| Formula | Symmetry | System | Functional | Remark | Result | experiment |
|---|---|---|---|---|---|---|
| ZrMn2Zn3 | P4/mmm | -1% biaxial strain in the (001) plane | N12 | - | density of states within about 0.4 eV of the Fermi level 0.786 states/eV per atom; largest spin moment on one atom 3.015 μB | - |
| monoclinic copper germanium sulphide | Cc, No. 9 | -3% equibiaxial strain in (100) | HSE06 | - | calculated smallest direct gap 1.623 eV | unstrained Cu2GeS3 (Cc): band gap = 1.65 eV (powder, 295 K, quantum-efficiency edge) |
| C8H6N2O2S4 | P-1, No. 2 | P = 0.5 GPa | r2SCAN-L | - | hole mass (harmonic mean over directions) 0.907 m_e | - |
| UCu2Si2 | P4/nmm, No. 129 | - | optB88-vdW | - | density of states within about 0.2 eV of the Fermi level 1.314 states/eV per atom; spin polarisation near the Fermi level 75.91 %; largest spin moment on one atom 2.033 μB | UCu2Si2 (I4/mmm): ordered moment = 2 μB (for U, neutron powder diffraction) |
| La2NiCuGe2 | P-6m2, No. 187 | +1% equibiaxial strain in (0001) | MACE-MPA-0 (machine-learned potential) | - | volume 22.2 Å³ per atom | - |
| Sc3TaSn2 | P-3m1, No. 164 | - | PET-OMAD-S (machine-learned potential) | - | energy of formation -0.48 eV per atom | - |
| YMnFeGe2 | I-4m2, No. 119 | ε_biax = +1.5% in the (001) plane, all other strains zero | HISS | - | net moment 1.23 μB per atom | - |
| CrNbZn4 | F-43m, No. 216 | - | SCAN | - | calculated band gap 0.00 eV | - |
| HfTiO4 (hafnium titanate) | I-4m2, No. 119 | - | GLLB-SC | - | calculated smallest direct gap 4.691 eV | - |
| Ta3W3Ru2 | Immm, No. 71 | - | r2SCAN+rVV10 | doubtful: it includes the strain energy of another functional's geometry | energy of formation -0.04 eV per atom | - |
| PdNi4Cu4In3 | P3m1 | at 6 GPa | r2SCAN | - | density of states within about 0.4 eV of the Fermi level 0.488 states/eV per atom | - |
| ScGaAl2O6 | P-3m1 | - | SevenNet-l3i5+D3(BJ) (machine-learned potential) | without LO-TO splitting | top optical phonon 745 cm⁻¹ | - |
| MoNi2Ga | P4/mmm | - | PBEsol | - | volume 12.3 Å³ per atom | - |
| ScGa3Al2N6 | C222, No. 21 | - | HSE06 | - | calculated band gap 4.19 eV | - |
| PbPtO4 | P2/m, No. 10 | at the lattice parameters of SnPtO4 | HSE06 | - | calculated band gap 1.72 eV | - |
| CoIn2 | Fddd, No. 70 | -1.5% uniaxial strain parallel to [001] | r2SCAN | - | longest distance from Co to its first shell of neighbours 2.758 Å; mean transverse strain 0.358 % | - |
| AgSbS2 (silver antimony disulfide) | Pnma, No. 62 | - | LDA | - | calculated band gap 1.00 eV | AgSbS2 (phase not stated): band gap = 1.73 eV |
| Sc2Se2Te | R3m, No. 160 | - | rVV10 | - | bulk modulus 36 GPa | - |
| HfTi4C5 | R-3m, No. 166 | - | r2SCAN | - | volume 10.6 Å³ per atom | - |
| Ba2SrMnO6 | Fm-3m, No. 225 | - | PBEsol | - | energy of formation -2.29 eV per atom | - |
| Zn5HgSe3Te3 | P3m1, No. 156 | at the lattice parameters of Cd5HgSe3Te3 | r2SCAN | - | calculated smallest direct gap 0.242 eV | - |
| Pd3Se4 | C2/m, No. 12 | -0.5% uniaxial strain parallel to [100] | r2SCAN | - | volume 19.7 Å³ per atom | - |
| Cu2ZnSiTe4 | Ama2 | - | HSE06 | - | median energy of the optical transitions 4.396 eV | - |
| Co3Ag2Cu2 | Cm, No. 8 | P = 10 GPa | EAM (force field) | - | volume 12.5 Å³ per atom | - |